crystal & symmetry & theory & atomic volume [Å^3/atom] & measured \\
\hline
RhNb$_2$Zr$_2$ & I4/mmm & r2SCAN meta-GGA & 18.7 & - \\
Mn$_2$LiF$_7$ & C2/c & r²SCAN+U & 11.4 & - \\
NbSnSrNaO$_6$ & P2$_1$ & r²SCAN+rVV10 & 12.5 & - \\
Zn$_4$MgY$_3$ & P4/mmm & r²SCAN+rVV10 & 21.0 & - \\
Ga$_3$Co$_2$Sc & Cmcm & r²SCAN+rVV10 & 14.4 & - \\
AgZnGaTe3 & Cm & r²SCAN+rVV10 & 29.5 & - \\
NiHg$_4$Ag$_8$Ge$_3$O$_{16}$ & P1 & r2SCAN meta-GGA & 14.4 & - \\
Pa3Pd7P4 & C2/m & r2SCAN meta-GGA & 16.9 & - \\
Bi4SnTe7 & P-3m1 & HSE06+D3 & 32.0 & - \\
Cs2Cd2Te2S & C2/m & r²SCAN+rVV10 & 36.9 & - \\
Ga$_3$SmSrO$_7$ & Cmm2 & HSE06 hybrid DFT & 14.1 & - \\
Al$_7$Sc$_8$MnF$_{48}$ & P$\bar{1}$ & r2SCAN meta-GGA & 13.2 & - \\
SnTa$_4$ & C2/m & r2SCAN meta-GGA & 18.7 & - \\
TiV2O4 & Cmmm & HSE06 hybrid DFT & 11.0 & - \\
Ti$_7$MnS$_{24}$ & P1 & r²SCAN+rVV10 & 18.8 & - \\
NiAs-type MnSb & P63/mmc & r²SCAN+rVV10 & 21.2 & volume 21.57 Å³/atom (diffraction) \\
Sn$_{16}$Cu$_{47}$Cr & Cm & r2SCAN meta-GGA & 14.1 & - \\
Y$_4$SbTe$_3$ & Cmmm & r2SCAN meta-GGA & 29.5 & - \\
Hf$_3$C$_2$ & Fddd & r²SCAN+rVV10 & 14.8 & - \\
Mg2V3O8 & P63mc & HSE06 hybrid DFT & 10.5 & - \\
ordered inverse spinel TiMg$_2$O$_4$ & - & HSE06 hybrid DFT & 10.7 & - \\
SnCu$_2$Dy$_2$ & Cmmm & r2SCAN meta-GGA & 20.9 & - \\
Mg$_3$CaSi$_4$O$_{12}$ & C2 & r2SCAN meta-GGA & 10.8 & - \\
Ga$_3$PtCa & I4mm & r²SCAN+rVV10 & 19.1 & - \\
ReMnPb$_2$O$_6$ & C2/m & r2SCAN meta-GGA & 12.9 & - \\
Sr$_5$Si$_2$N$_6$ & C2/c & r2SCAN meta-GGA & 16.6 & - \\
AgNiTi$_4$ & P4/mmm & r2SCAN meta-GGA & 15.8 & - \\
Ti$_3$ScN$_4$ & R$\bar{3}$m & r2SCAN meta-GGA & 9.9 & - \\
CdHg$_7$Cs$_{16}$I$_8$Br$_{24}$ & Cm & HSEsol & 42.7 & - \\
BaPt2Al & P63/mmc & r2SCAN meta-GGA & 23.6 & - \\
Ca5Sb2Te2 & Cmce & r²SCAN+rVV10 & 31.1 & - \\
Y2NiGa & P21/m & r²SCAN+rVV10 & 21.6 & - \\